Calculated properties

Q: What does RS-DDH give for Cd substituting for Ga in orthorhombic LaGaO3 (space group Pnma) (1 in 8)?
A: The calculated largest energy gap near the Fermi level is 4.343 eV, the calculated energy gap between occupied and unoccupied states is 0.691 eV, the net spin magnetic moment per cell is 1 μ_B and the maximum spin magnetic moment on a single atom is 0.196 μ_B.
In experiments on undoped LaGaO3 (Pnma), the band gap is 4.4 eV.

Q: What does HSE06 give for the (110) triclinic V2AgO6 surface (space group P-1) (9.9 Å thin film)?
A: The calculated electronic band gap is 1.78 eV.

Task: estimate the HSE06 result for the (100) tetragonal CsAgBr2 surface (space group P4/nmm) (10.4 Å thin film).
Answer: conduction band minimum below the vacuum level 2.73 eV

Q: What does TM give for the (110) surface of RhPtCu4 (space group P4/mmm) (7.7 Å film)?
A: The density of states N(E) averaged over approximately E_F ± 0.2 eV is 0.942 states/eV per atom.

Q: What does HISS give for a S-on-N substitution (site 2 of 4) in triclinic Hf3Zr5N8 (space group P-1) (site fraction 1/16)?
A: The density of states N(E) averaged over approximately E_F ± 0.4 eV is 0.240 states/eV per atom.

Q: What does HSE06 give for a neutral Y vacancy in MgLa2YCo (space group P4/mmm) (30-atom cell, from the pure elements) (remark: doubtful: it includes the strain energy of another functional's geometry)?
A: The E_f is 1.91 eV.

Q: What does LDA give for substitutional Ru in silicon-III (site fraction 1/64)?
A: The calculated energy gap between occupied and unoccupied states is 0.015 eV.

Task: estimate the MS0 result for Bi3InS6 (space group Cm).
Answer: calculated largest energy gap near the Fermi level 1.167 eV and calculated energy gap between occupied and unoccupied states 1.167 eV

Task: estimate the r²SCAN+D4 result for a neutral Ga-on-P antisite (site 2 of 4) in Ga3AlN2P2 (space group P1) (32-atom cell, from the pure elements).
Answer: E_f 3.07 eV

Task: estimate the LDA result for a neutral As vacancy (site 3 of 3) in In3GaP2As2 (space group P-4m2) (32-atom cell).
Answer: calculated energy gap between occupied and unoccupied states 0.000 eV

Task: estimate the optPBE-vdW result for the (10-10) surface of Au5CuSn6 (space group P-31m) (19.3 Å film).
Answer: vacuum work function 4.60 eV

Q: What does r2SCAN give for the (110) orthorhombic CuGa2AsSe2 surface (space group Cmc21) (11.9 Å thin film)?
A: The conduction band minimum below the vacuum level is 3.93 eV.

Q: What does PBEsol give for a neutral vacancy on the W sublattice in tetragonal V3W (space group P4/mmm) (32-atom cell, W-rich growth conditions)?
A: The E_f is 3.42 eV.

Task: estimate the BLYP result for tetragonal CsCo2S2 (space group I4/mmm).
Answer: density of states N(E) averaged over approximately E_F ± 0.2 eV 0.974 states/eV per atom, near-E_F spin polarization -18.88 % and maximum spin magnetic moment on a single atom 1.676 μ_B

Task: estimate the PBEsol result for a (001) thin film of MoNi2 (thickness: approx. 11 Å).
Answer: length of lattice vector a 2.586 Å, nearest-neighbor distance averaged over all atoms 2.520 Å and thickness d from the bottommost to the topmost atom 8.909 Å

Task: estimate the PBEsol result for monoclinic SnNi2Se2S (space group C2/m).
Answer: volume 17.7 Å³ per atom